PtNiCuAl3 in P3m1, on the lattice of CoNiCuAl3 by DFT-PBE => calculated band-gap energy 0.00 eV
In3BN4 in Cmc21 by DFT-PBE => volume 12.7 Å³ per atom
PtCo3CuAl3 in P4mm by PET-OMat-S (machine-learned potential) => lowest optical phonon frequency at Γ (imaginary shown as negative) 90.41 1/cm
In (indium metal) in Pm-3m, at 1 GPa by DFT-PBE => volume 28.6 Å³ per atom [lab value: In (I4/mmm) at ambient pressure: volume = 25.49 Å³/atom (diffraction)]
BaSrHfGeO6 in F-43m by MACE-MPA-0 (machine-learned potential) => volume 13.1 Å³ per atom
Ti3VO8 in Cmmm, +2.4% biaxial strain in the (001) plane by WC => magnetic moment 0.08 μB/atom
InBi (indium monobismuthide) in Pmmn by vdW-DF2 (remark: doubtful) => relative energy E_rel (reference: F-43m structure) 70.41 meV/atom
SnPb4SeTe4 in R3m by PET-OMAD-S (machine-learned potential) => volume 31.9 Å³ per atom
Hf3Zr2TiN6 in C2/m, +1.2% uniaxial strain along [001] by DFT-r2SCAN => volume 11.5 Å³ per atom
Si2GeO6 in C222 by DFT-PBEsol (remark: doubtful) => directionally averaged hole effective mass (harmonic mean) 2.635 m_0
ScRuZn2 in Fm-3m by MACE-MPA-0 (machine-learned potential) => volume 15.4 Å³ per atom
Ge2SbGaTe5 in P3m1 by r2SCAN+rVV10 => DOS near EF (about ±0.4 eV) 0.342 states/eV per atom
Sb in Pm-3m, at 2 GPa by DFT-r2SCAN => volume 28.5 Å³ per atom [lab value: Sb (Pm-3m) at ambient pressure: volume = 31.55 Å³/atom (diffraction)]
ordered Hf0.5Zr0.5O2 in Pc, -1% biaxial strain in the (010) plane by DFT-PBEsol => effective mass of electrons 1.92 m_0
In4Fe2O9 in Pbam by DFT-r2SCAN => magnetic moment 0.00 μB/atom
BiLaO3 in R3c, at 5 GPa by CHGNet 0.3.0 (machine-learned potential) => c44 19.62 GPa, Voigt-Reuss-Hill Poisson ratio ν_VRH 0.359, longitudinal wave speed cL in a polycrystal 3.540 km s⁻¹, transverse elastic wave velocity in the polycrystal 1.658 km s⁻¹, Debye characteristic temperature from elastic data 219.8 K
ordered Na0.25Rb0.75H in Pmmm, -0.5% uniaxial strain along [010] by DFT-PBE => elastic strain energy 0.142 meV/atom, uniaxial stress σ (positive in tension) -0.127 GPa
In4ScAlN6 in P3m1, at 5 GPa by PET-OMat-S (machine-learned potential) => volume 14.4 Å³ per atom
MnFeCoAl in F-43m by MACE-MPA-0 (machine-learned potential) => E_f -0.29 eV per atom
ZrMo3N4 in P-3m1 by PET-OMAD-S (machine-learned potential) => E_f -0.82 eV per atom
4H-carborundum, +0.75% biaxial strain in the (0001) plane by DFT-r2SCAN => elastic strain energy 2.179 meV/atom, average of the two in-plane principal stresses (tension taken as positive) 4.513 GPa
BaSrZr2O6 in P4/mmm by DFT (LDA) => effective mass of electrons 0.47 m_0
CoPd2Ni in P4/mmm by MACE-MPA-0 (machine-learned potential) => volume 13.4 Å³ per atom
HfTi3Si4 in Pm, +3% biaxial strain in the (001) plane by DFT-r2SCAN => length of lattice vector a 5.211 angstrom, b lattice parameter 3.777 angstrom, lattice parameter c 6.456 angstrom, D_calc 5.677 g/cm³, nearest-neighbor distance averaged over all atoms 2.543 angstrom, shortest bond length from Ti to its first coordination sphere 2.591 angstrom
LiAlS2 in P3m1 by PBE0 => calculated band-gap energy 3.26 eV
BaSr2Hf3O9 in P4/mmm by SevenNet-l3i5 (machine-learned potential) => lowest optical phonon frequency at Γ (imaginary shown as negative) 19.62 1/cm
Sn3P2S3 in P-62m by PET-OMat-S (machine-learned potential) (remark: without LO-TO splitting) => highest-frequency Γ mode without LO–TO splitting 264 1/cm
Ru2NbN3 in P-3m1 by SevenNet-0 (machine-learned potential) (remark: doubtful: it relaxed to a cell whose proportions differ from the given one's by over 8%) => volume 11.3 Å³ per atom
CuNiAuZn in F-43m by DFT-PBE => DOS near EF (about ±0.2 eV) 0.441 states/eV per atom, average Fermi velocity 7.521 10⁵ m/s
In2Al2N3As in Cm by DFT-PBEsol => length of lattice vector a 11.29 angstrom, b lattice parameter 3.520 angstrom, lattice parameter c 6.218 angstrom, D_calc 5.440 g/cm³, nearest-neighbor distance averaged over all atoms 2.027 angstrom, lattice angle β of the conventional cell 98.14 °
PbSn in R-3m, +3% biaxial strain in the (10-10) plane, other dimensions held by PW91 => calculated band-gap energy 0.00 eV
SnPtS4 in P2/m by SevenNet-l3i5+D3(BJ) (machine-learned potential) => lowest optical phonon frequency at Γ (imaginary shown as negative) 81.12 1/cm